## Hf3ZrS4Se4 in P3m1, sheet, 2 layers
DFT-PBEsol results
CBM depth below vacuum: 5.2 eV

## rhombohedral zirconium tantalum silicide (ZrTaSi2) in R-3m, neutral silicon vacancy (V_Si), 28-site supercell, all Δμ = 0 relative to the elemental phases
PET-OMAD-S (machine-learned potential) results
ΔEf: 2.2 eV

## Ba2AlTaO6 in Fm-3m
DFT (r2SCAN) results
cell volume per atom: 13 Å³ per atom

## monoclinic Ga2PAs in Cm, neutral arsenic vacancy (V_As) (site 2 of 2), 32-atom simulation cell
DFT (r2SCAN) results
avg. 1NN radial relaxation around the defect (+ outward, − inward): -0.179 angstrom
largest host-atom relaxation distance: 0.546 angstrom

## tetragonal intermetallic MnFeNi6 in P4/mmm
DFT-PBE results
cell volume per atom: 11 Å³ per atom

## tetragonal lithium indium oxide (LiInO2) in I4_1/amd, (100) slab, 8.7 Å slab
PBE+rVV10L results
ionization potential (IP): 5.5 eV

## indium phosphide (InP)
PBE+D3(BJ) results
cell volume per atom: 25 Å³ per atom
experiment: volume 25.27 Å³/atom (diffraction)

## orthorhombic Y4SeSTe4 in Imm2, (100) slab, 8.9 Å slab
DFT (r2SCAN) results
ionization potential (IP): 4.3 eV

## orthorhombic PtSi in Pnma, (010) surface, 7.2 Å film
DFT (r2SCAN) results
N(E) within ~0.4 eV of EF: 0.363 states/eV per atom

## ε-InSe, two-dimensional (2D) nanosheet, number of layers: 1
r²SCAN+rVV10 results
CBM depth below vacuum: 4.2 eV
experiment: InSe (layered, R3m): electron affinity 4.45 eV (few layers)

## InGaPAs in P3m1, (11-20) surface, 8.3 Å film
DFT-PBE results
E_surf: 0.5 J/m^2

## cubic intermetallic Li2MgPb in Fm-3m, neutral lithium vacancy (V_Li), 32-site supercell, all Δμ = 0 relative to the elemental phases
MACE-MPA-0 (machine-learned potential) results
ΔEf: 0.7 eV

## scheelite-type WPbO4, (001) slab, 11.9 Å slab
DFT-PBE results
ionization potential (IP): 6.9 eV

## Pt
DFT (LDA) results
N(E) within ~0.4 eV of EF: 1.510 states/eV per atom

## TiMoSi2 in P-6m2, (010) surface, 4.4 Å film
DFT-PBEsol results
mean nearest-neighbour distance: 2.485 angstrom
film thickness measured between the outermost atomic centers: 2.684 angstrom
smallest interatomic separation: 2.339 angstrom

## orthorhombic GaIn2PSb2 in Imm2
PBE+D3(BJ) results
cell volume per atom: 30 Å³ per atom

## monoclinic GaIn4Sb2As3 in Cm
DFT (LDA) results
cell volume per atom: 29 Å³ per atom

## monoclinic AlGa3N2P2 in Cm
DFT-PBEsol results
remark: without LO-TO splitting
highest-frequency Γ mode without LO–TO splitting: 656 cm^-1

## orthorhombic GaInSTe in Pmn2_1, (100) slab, 6.1 Å slab
PBE0@PBE results
remark: doubtful
computed VBM–CBM gap: 1.5 eV

## rhombohedral indium gallium selenide (InGaSe2) in R3m, two-dimensional (2D) nanosheet, 2-layer slab
DFT (LDA) results
cleaving energy: 0.2 J/m^2

## tetragonal lead sulfide (PbS2) in I4/mcm, neutral sulfur vacancy (V_S), 24-atom simulation cell, S-rich chemical potentials
RPBE results
remark: doubtful: it includes the strain energy of another functional's geometry
ΔEf: 0.1 eV

## aluminum nitride (AlN), substitutional zinc impurity at the aluminum site (Zn_Al), Zn doping level: 5.56%
PBEsol+D3 results
remark: doubtful: a missing or small moment may come from starting with too little spin, or none
computed largest gap near EF: 3.873 eV
experiment: undoped AlN (wurtzite, P63mc): band gap 6.28 eV (300 K)

## HfW2TiSi4 in Pm, As substituting for Si (site 1 of 8), 1 in 16
DFT-PBEsol results
ΔE_sub: 0.5 eV

## alpha-Sn in Fd-3m
DFT-PBEsol results
cell volume per atom: 35 Å³ per atom
experiment: volume 34.19 Å³/atom (diffraction)

## Al3In in I4/mmm, Cd substituting for Al (site 2 of 2), 1 in 24
rev-vdW-DF2 results
N(E) within ~0.4 eV of EF: 0.434 states/eV per atom

## rhombohedral lanthanum bismuth aluminum oxide (La2BiAlO6) in R-3
DFT-PBE results
computed VBM–CBM gap: 2.0 eV

## monoclinic lead tin iodide (Pb3SnI8) in P2/m
DFT (LDA) results
computed lowest direct bandgap: 1.837 eV

## trigonal Ga3NAs2 in P3m1, (11-20) slab, 5.6 Å slab
DFT-PBEsol results
E_surf: 0.5 J/m^2

## monoclinic intermetallic TiWAl6 in C2/m
MACE-MPA-0 (machine-learned potential) results
remark: without LO-TO splitting
highest-frequency Γ mode without LO–TO splitting: 350 cm^-1

## monoclinic hafnium titanium vanadium oxide (HfTi2VO8) in Pm, substitutional tungsten impurity at the titanium site (W_Ti) (site 2 of 2), 1 out of 4
DFT-PBEsol results
remark: doubtful: the moment doesn't fit the electron count, so bands are partly filled on this k-mesh
total magnetic moment per cell: 3.772 Bohr magnetons
largest single-site spin moment (m_max): 1.158 Bohr magnetons

## orthorhombic hafnium tin oxide (HfSnO4) in Cmmm, (010) slab, 10.3 Å slab
DFT-PBE results
ionization potential (IP): 6.9 eV

## ZnGeCl6, two-dimensional (2D) nanosheet
DFT-PBE results
a-axis length: 6.172 angstrom
vertical height h between the lowest and highest atoms: 2.726 angstrom